TaOCl2Br in C2/m | optB88-vdW | calculated width of the largest electronic gap close to EF: 2.741 eV | calculated E_gap (HOMO-LUMO): 2.741 eV
Li2MnTeO6 in R3 | r2SCAN+rVV10 | calculated width of the largest electronic gap close to EF: 1.786 eV | calculated E_gap (HOMO-LUMO): 1.786 eV
BeCdGe2P4 in I-4, Sn dopant on a Ge site (site 1 of 2), substitution level 1/10 | r²SCAN | calculated width of the largest electronic gap close to EF: 1.274 eV | calculated E_gap (HOMO-LUMO): 1.274 eV
Rb2Na2ThO4 in C2/m, neutral O vacancy (3-fold site), 27-atom cell | PBEsol | calculated width of the largest electronic gap close to EF: 1.248 eV | calculated E_gap (HOMO-LUMO): 0.216 eV
Be4FeSi in F-43m, Mn dopant on a Fe site, substitution level 1/8 | HSE06 | calculated width of the largest electronic gap close to EF: 1.153 eV | calculated E_gap (HOMO-LUMO): 0.000 eV
InAl4Te7 in Pmn2_1, Ge dopant on an In site, substitution level 1/4 | PBEsol | calculated width of the largest electronic gap close to EF: 1.008 eV | calculated E_gap (HOMO-LUMO): 0.000 eV
HgZn2Se2Te in P3m1, neutral antisite Se on the Hg sublattice, calculated in a cell of 24 atoms | r2SCANh | calculated width of the largest electronic gap close to EF: 1.267 eV | calculated E_gap (HOMO-LUMO): 1.267 eV
Sc6InN7 in R-3 | LDA | calculated width of the largest electronic gap close to EF: 0.589 eV | calculated E_gap (HOMO-LUMO): 0.589 eV
GeS, neutral Ge-site vacancy in a sheet, calculated in a cell of 32 atoms | LDA | calculated width of the largest electronic gap close to EF: 1.001 eV | calculated E_gap (HOMO-LUMO): 1.001 eV
sodalite-type Ca4Al6O13, Fe dopant on an Al site, substitution level 1/12 | PBEsol | calculated width of the largest electronic gap close to EF: 1.879 eV | calculated E_gap (HOMO-LUMO): 1.879 eV
KAu2PSe4 in I222, Sb dopant on a P site, substitution level 1/4 | r2SCAN+D3(BJ)-ATM | calculated width of the largest electronic gap close to EF: 0.751 eV | calculated E_gap (HOMO-LUMO): 0.751 eV
InGa3P2As2 in Pmm2 | HSE06 | calculated width of the largest electronic gap close to EF: 1.456 eV | calculated E_gap (HOMO-LUMO): 1.456 eV
CdIn2O4 in I4_1/amd, Si dopant on an O site, substitution level 1/16 | HSE06 (remark: doubtful: the moment doesn't fit the electron count, so bands are partly filled on this k-mesh) | calculated width of the largest electronic gap close to EF: 1.221 eV | calculated E_gap (HOMO-LUMO): 0.000 eV | total spin moment per cell: 1 μB | maximum atom-resolved spin moment: 0.230 μB
KAgRuCl6 in P312, Se dopant on a Cl site, 16.7% Se doping | GW (G0W0 from r2SCAN) (remark: doubtful) | calculated width of the largest electronic gap close to EF: 1.185 eV | calculated E_gap (HOMO-LUMO): 1.185 eV
CsK2ScP2O8 in P-3m1 | DD-r2SCANH | calculated width of the largest electronic gap close to EF: 8.382 eV | calculated E_gap (HOMO-LUMO): 8.382 eV
CuBS2 in I-42d, Ga dopant on a B site, substitution level 1/10 | r2SCAN+D3(BJ) | calculated width of the largest electronic gap close to EF: 2.009 eV | calculated E_gap (HOMO-LUMO): 2.009 eV [experiment: undoped CuBS2 (I-42d): band gap 3.61 eV (powder, UV-Vis diffuse reflectance)]
Na2HgBr4 in Cmmm | HSE06 | calculated width of the largest electronic gap close to EF: 2.996 eV | calculated E_gap (HOMO-LUMO): 2.996 eV
Ga3AlPSb3 in Amm2, Se dopant on a Sb site (next to 4 Ga), substitution level 1/12 | r²SCAN | calculated width of the largest electronic gap close to EF: 0.270 eV | calculated E_gap (HOMO-LUMO): 0.000 eV
LuBiO3 in R3c, Sb substituting for Bi, 12.5% Sb | HSE06 | calculated width of the largest electronic gap close to EF: 4.278 eV | calculated E_gap (HOMO-LUMO): 4.278 eV
Al3PAs2 in Pm, neutral As-site vacancy (site 3 of 4), calculated in a cell of 48 atoms | HSE06 | calculated width of the largest electronic gap close to EF: 1.090 eV | calculated E_gap (HOMO-LUMO): 0.612 eV | total spin moment per cell: 1 μB | maximum atom-resolved spin moment: 0.136 μB
Ge2ZrF8 in C2/m, Cl dopant on a F site (site 3 of 3), substitution level 1/32 | HSE06 (remark: doubtful: the cells may differ in a second way, such as a distortion that only some of them made, so their differences needn't come from the stated change) | calculated width of the largest electronic gap close to EF: 5.535 eV | calculated E_gap (HOMO-LUMO): 5.535 eV
CaThI6 in R-3 | HSE06 | calculated width of the largest electronic gap close to EF: 3.958 eV | calculated E_gap (HOMO-LUMO): 3.958 eV
SrHfV2O8 in C2/m, S dopant on an O site (site 2 of 3), substitution level 1/32 | HSE06 | calculated width of the largest electronic gap close to EF: 3.882 eV | calculated E_gap (HOMO-LUMO): 3.882 eV
1T-PtS2 | HSE06+D3(BJ) | calculated width of the largest electronic gap close to EF: 1.313 eV | calculated E_gap (HOMO-LUMO): 1.313 eV [experiment: band gap 0.95 eV (layer-type structure)]
Tl2CN2 in P-1, neutral Tl vacancy (site 2 of 3), 30-atom cell | HSE06 | calculated width of the largest electronic gap close to EF: 2.392 eV | calculated E_gap (HOMO-LUMO): 0.000 eV
LaCuHf2N4 in Cmcm, Sr dopant on a La site, substitution level 1/6 | HSE06 | calculated width of the largest electronic gap close to EF: 0.915 eV | calculated E_gap (HOMO-LUMO): 0.000 eV
Th3P4-type Th3Sb4 | HSE06 | calculated width of the largest electronic gap close to EF: 0.239 eV | calculated E_gap (HOMO-LUMO): 0.239 eV
CdZn2O3 in Pm | DSH | calculated width of the largest electronic gap close to EF: 2.407 eV | calculated E_gap (HOMO-LUMO): 2.407 eV
TiSnS4 in P-3m1 | HSE06+D3(BJ) | calculated width of the largest electronic gap close to EF: 0.924 eV | calculated E_gap (HOMO-LUMO): 0.924 eV
LiAuP2 in Cc, neutral antisite Li on the P sublattice (5-fold site), calculated in a cell of 32 atoms | HSE06 | calculated width of the largest electronic gap close to EF: 0.569 eV | calculated E_gap (HOMO-LUMO): 0.569 eV
stannite-type Cu2HgSnS4 | HSE06 | calculated width of the largest electronic gap close to EF: 0.799 eV | calculated E_gap (HOMO-LUMO): 0.799 eV [experiment: band gap 0.83 eV (powder, UV/Vis/NIR diffuse reflectance)]
Cd4SeTe3 in Pm, neutral Cd-on-Te antisite (site 4 of 6), 32-atom cell | r2SCAN+D3(BJ) | calculated width of the largest electronic gap close to EF: 0.270 eV | calculated E_gap (HOMO-LUMO): 0.270 eV